Computed values

Calculations on BaSi2 (space group P4332) (+1% biaxial strain in the (111) plane) with DFT-HSE06 yield an average volume per atom of 26 Å³ per atom. In the lab, unstrained BaSi2 (P-3m1) shows a volume of 25.20 Å³/atom (diffraction).

Calculations on TiZrSnS6 (space group Cm) ((001) in-plane biaxial strain of -0.8%) with r2SCAN+D3(BJ) yield an average volume per atom of 22 Å³ per atom.

Calculations on In2Al2N3As (space group Cmm2) (at p = 3 GPa) with PBEsol+D3 yield an average volume per atom of 15 Å³ per atom.

With DFT-r2SCAN, we obtain for Au2SiSb (space group R-3m) an average volume per atom of 20 Å³ per atom.